DFT results

With PET-OMAD-S (machine-learned potential), we obtain for PdAsSe in P213 a Hill shear modulus of 36.00 GPa, a Young's modulus (Voigt–Reuss–Hill average) of 96.73 GPa, a C<sub>11</sub> of 161.2 GPa, a C<sub>12</sub> of 73.86 GPa, a C<sub>44</sub> of 31.63 GPa and a ν<sub>VRH</sub> of 0.343. Calculations on cubic perovskite TaKO<sub>3</sub> (under 4 GPa pressure) with PET-OMAD-S (machine-learned potential) yield a Hill shear modulus of 125.3 GPa, a Young's modulus (Voigt–Reuss–Hill average) of 313.6 GPa, a C<sub>11</sub> of 467.1 GPa, a C<sub>12</sub> of 81.46 GPa, a C<sub>44</sub> of 93.29 GPa and a ν<sub>VRH</sub> of 0.251. When TaKO3 (Pm-3m) at ambient pressure is measured, the shear modulus is 124 GPa, the Young's modulus is 316 GPa, the C11 is 393.6 GPa and the Poisson's ratio is 0.27. When TaKO3 (cubic, Pm-3m) at ambient pressure is measured, the C12 is 103 GPa (single crystal, 298 K) and the C44 is 109 GPa (single crystal, 298 K). With PET-OMAD-S (machine-learned potential), we obtain for MoP in I41md a Hill shear modulus of 89.91 GPa, a Young's modulus (Voigt–Reuss–Hill average) of 237.4 GPa, a C<sub>11</sub> of 331.6 GPa, a C<sub>12</sub> of 197.9 GPa, a C<sub>13</sub> of 162.6 GPa and a C<sub>33</sub> of 287.2 GPa. With SevenNet-l3i5 (machine-learned potential), we obtain for NbZr<sub>2</sub>HfN<sub>4</sub> in I-4m2 a Hill shear modulus of 108.5 GPa, a Young's modulus (Voigt–Reuss–Hill average) of 286.4 GPa, a C<sub>11</sub> of 486.5 GPa, a C<sub>12</sub> of 161.7 GPa, a C<sub>13</sub> of 149.4 GPa and a C<sub>33</sub> of 488.9 GPa. With PBEsol, we obtain for scheelite-type MoBaO<sub>4</sub> a Hill shear modulus of 25.20 GPa, a Young's modulus (Voigt–Reuss–Hill average) of 66.75 GPa, a C<sub>11</sub> of 97.38 GPa, a C<sub>12</sub> of 57.59 GPa and a C<sub>13</sub> of 45.35 GPa. With PET-OMAD-S (machine-learned potential), we obtain for NbAlC<sub>2</sub> in P-6m2 a Hill shear modulus of 99.48 GPa, a Young's modulus (Voigt–Reuss–Hill average) of 259.1 GPa, a C<sub>11</sub> of 419.2 GPa, a C<sub>12</sub> of 115.2 GPa, a C<sub>13</sub> of 101.9 GPa and a C<sub>33</sub> of 494.1 GPa. Calculations on matlockite-type SrFCl in P4/nmm with PBEsol yield a Hill shear modulus of 26.79 GPa, a Young's modulus (Voigt–Reuss–Hill average) of 69.04 GPa, a C<sub>11</sub> of 92.82 GPa, a C<sub>12</sub> of 29.09 GPa and a C<sub>13</sub> of 42.11 GPa. Experimentally, SrFCl (P4/nmm) has a C11 of 93.8 GPa (ultrasonic and Brillouin scattering) and a C12 of 29.6 GPa (ultrasonic and Brillouin scattering). With PET-OMAD-S (machine-learned potential), we obtain for AuPt<sub>3</sub> in Pm-3m a Hill shear modulus of 40.05 GPa, a Young's modulus (Voigt–Reuss–Hill average) of 113.8 GPa, a maximum phonon frequency at Γ (simulation cell) of 186.3 1/cm, a mixing enthalpy (reference states: Pt and Au, both in space group Fm-3m) of 53.13 meV/atom, a ν<sub>VRH</sub> of 0.420 and a longitudinal wave velocity of the polycrystalline aggregate of 3.728 km s⁻¹.